AgIn2Sn2 (Fmm2), at 4 GPa by TPSS => volume 23 Å^3/atom
rhombohedral ordered Mg₀.₅Cd₀.₅Sn₀.₅Ge₀.₅O₃ (R3, rhombohedral), under biaxial strain of +1.5% in the (0001) plane by DFT (r2SCAN) => volume 11 Å^3/atom
hexagonal CaNi₂Zn₃ (P6/mmm, hexagonal) by DFT (PBE) => volume 16 Å^3/atom
orthorhombic Ni₆Ag₂BiSb (Pmm2, orthorhombic) by DFT (r2SCAN) => volume 15 Å^3/atom
V2WCo9 (R3m) by DFT (PBE) => volume 11 Å^3/atom
cubic vanadium (V) (Im-3m, cubic) by DFT (LDA) => volume 13 Å^3/atom [lab value: volume 13.88 Å³/atom (diffraction)]
orthorhombic KLaTi₂O₆ (Pmm2, orthorhombic) by SevenNet-l3i5 (machine-learned potential) => volume 12 Å^3/atom
Co7FeNi8 (Fmmm) by DFT (PBE) => volume 11 Å^3/atom
CuPt-ordered In₀.₅Ga₀.₅Sb, under biaxial strain of +0.75% in the (0001) plane by DFT (r2SCAN) => volume 32 Å^3/atom
tetragonal RuCoVSi₆ (I4mm, tetragonal) by DFT (PBE) => volume 14 Å^3/atom
β-Si3N4 (P63/m) by r2SCAN+D4 => volume 10 Å^3/atom [lab value: volume 10.39 Å³/atom (150 K, diffraction)]
AuMnSb (I-4m2) by DFT (LDA) => volume 20 Å^3/atom [lab value: AuMnSb (F-43m): volume 21.58 Å³/atom (diffraction)]
monoclinic ordered GaTe₀.₅Se₀.₂₅S₀.₂₅ (Pm, monoclinic) by MACE-MPA-0 (machine-learned potential) => volume 29 Å^3/atom
Ti2V2Pt4B7 (I4/mmm) by DFT (PBE) => volume 11 Å^3/atom
RuCo3GeSi3 (R3), -1.5% biaxial strain in the (0001) plane by PET-OMat-S (machine-learned potential) => volume 12 Å^3/atom
CdMnSe2 (R-3m) by DFT (PBEsol) => volume 21 Å^3/atom
rhombohedral MgGd₃Co₈ (R3m, rhombohedral) by PBE+U => volume 15 Å^3/atom
Sn6PAs3 (R-3m) by r2SCAN+D3(BJ) => volume 30 Å^3/atom
orthorhombic TaWCr₂P₄ (Amm2, orthorhombic) by rSCAN => volume 14 Å^3/atom
GeSi5N8 (R-3m), -1% biaxial strain in the (0001) plane by GFN1-xTB (tight binding) => volume 9 Å^3/atom
CdI2-type magnesium bromide, under biaxial strain of +1% in the (0001) plane by PBE+D3(BJ) => volume 27 Å^3/atom
rhombohedral Ba₆In₅N (R-3c, rhombohedral), under biaxial strain of -3.6% in the (11-20) plane by PET-OMat-S (machine-learned potential) => volume 36 Å^3/atom [lab value: unstrained Ba6In5N (R-3c): volume 35.98 Å³/atom (293 K, diffraction)]
hexagonal zirconium carbide (ZrC) (P-6m2, hexagonal) by DFT (PBE) => volume 14 Å^3/atom [lab value: ZrC (Fm-3m): volume 12.98 Å³/atom (298 K, diffraction)]
Pd4Se3S5 (R3), +1% biaxial strain in the (10-10) plane by DFT (r2SCAN) => volume 19 Å^3/atom